DFT results

Co5Cu [P-62m] (+2.4% uniaxial strain along [1-100]) was studied in DFT-PBEsol, where its magnetic moment equals 1.37 μB/atom.
MoRu3 [P6_3/mmc] (-1.5% biaxial strain in the (0001) plane) was studied in DFT (r2SCAN), where its strain normal to the (0001) plane equals 0.878 %.
As2Ga2InP [P3m1] (+3% uniaxial strain along [11-20], other dimensions held) was studied in DFT-PBE, where its lowest optical phonon at the zone centre (negative if imaginary) equals 46.48 cm⁻¹.
Ta2O5 [Pmmn] (+0.75% biaxial strain in the (001) plane) was studied in PET-MAD-S 1.6 (machine-learned potential), where its volume equals 14.0 Å³/atom. When unstrained Ta2O5 (Pmmm) is measured, the volume is 12.73 Å³/atom (diffraction).